DFT results

| formula | symmetry | system | experiment | theory | remark | result |
|---|---|---|---|---|---|---|
| Mg7 Pd3 | Im-3m, no. 229 | lattice parameters set to Pd3In7 values | - | mBEEF | doubtful | electronic density of states near the Fermi level (within about 0.4 eV) 0.370 states/eV per atom |
| CoPt3Al12 | P4/mmm | - | - | WC | - | electronic density of states near the Fermi level (within about 0.4 eV) 0.403 states/eV per atom |
| ZrSn3S7Te | P3m1 | +1.6% uniaxial strain along [1-100] | - | rSCAN | - | electronic density of states near the Fermi level (within about 0.4 eV) 0.159 states/eV per atom |
| As7 Ga2 In2 Sc3 | I4mm, no. 107 | - | - | DFT-PBEsol | - | electronic density of states near the Fermi level (within about 0.4 eV) 0.373 states/eV per atom |
| Ag1 Ni2 S4 | P2/m, no. 10 | 9 GPa | - | DFT-PBEsol | doubtful: it relaxed to a cell whose proportions differ from the given one's by over 8% | electronic density of states near the Fermi level (within about 0.4 eV) 0.422 states/eV per atom |
| Ba1 O6 Os1 Pt1 | P-31c, no. 163 | - | - | r²SCAN-L | doubtful: the average over energy may be far from the value at the Fermi level itself, and can even change the other way | electronic density of states near the Fermi level (within about 0.4 eV) 0.320 states/eV per atom |
| Nb1 Se7 Te1 W3 | P3m1, no. 156 | - | - | TM | - | electronic density of states near the Fermi level (within about 0.4 eV) 0.274 states/eV per atom |
| B2 MnNi | Pm-3m, no. 221 | - | - | DFT-PBEsol | doubtful: the cell's symmetry or starting geometry may have kept it from a lower structure | electronic density of states near the Fermi level (within about 0.4 eV) 0.902 states/eV per atom; largest local magnetic moment (spin contribution) 3.235 μB; E_MAE (easy axis > 0) 0.000 meV/atom; magnetocrystalline anisotropy energy density (positive for an easy axis) 0.000 MJ/m³; orbital part of the moment on the most strongly magnetic element 0.014 μB |
| Ag2 Co1 Y8 | C2/m, no. 12 | -0.75% uniaxial deformation along [001] | - | DFT-PBEsol | - | electronic density of states near the Fermi level (within about 0.4 eV) 0.982 states/eV per atom; strain energy 0.278 meV/atom; uniaxial stress (tension positive) -0.457 GPa |
| Cd2 Sr1 Te4 Y1 | P2/m, no. 10 | - | - | DFT-HSE06 | doubtful: the average over energy may be far from the value at the Fermi level itself, and can even change the other way | electronic density of states near the Fermi level (within about 0.4 eV) 0.327 states/eV per atom |
| Mn1 Ni1 Rh1 Ta1 | I-4m2, no. 119 | +1.5% uniaxial deformation along [001] | - | AM05 | - | electronic density of states near the Fermi level (within about 0.4 eV) 0.856 states/eV per atom; largest local magnetic moment (spin contribution) 2.309 μB |
| Cu2 Fe2 O5 Se2 Sr3 | I4/mmm, no. 139 | - | ordered moment = 3.6 μB (for Fe, 2 K, neutron powder diffraction) | r²SCAN+SOC | - | electronic density of states near the Fermi level (within about 0.4 eV) 0.206 states/eV per atom; largest local magnetic moment (spin contribution) 3.875 μB; maximum absolute m_orb over all atomic sites 0.032 μB |